[r²SCAN+rVV10] arsenic monosulfide [No. 15]: cell volume per atom = 25 Å³/atom; vs measured: volume = 25.38 Å³/atom (diffraction)
[optB86b-vdW] Cu6BaAs2 [No. 123]: cell volume per atom = 17 Å³/atom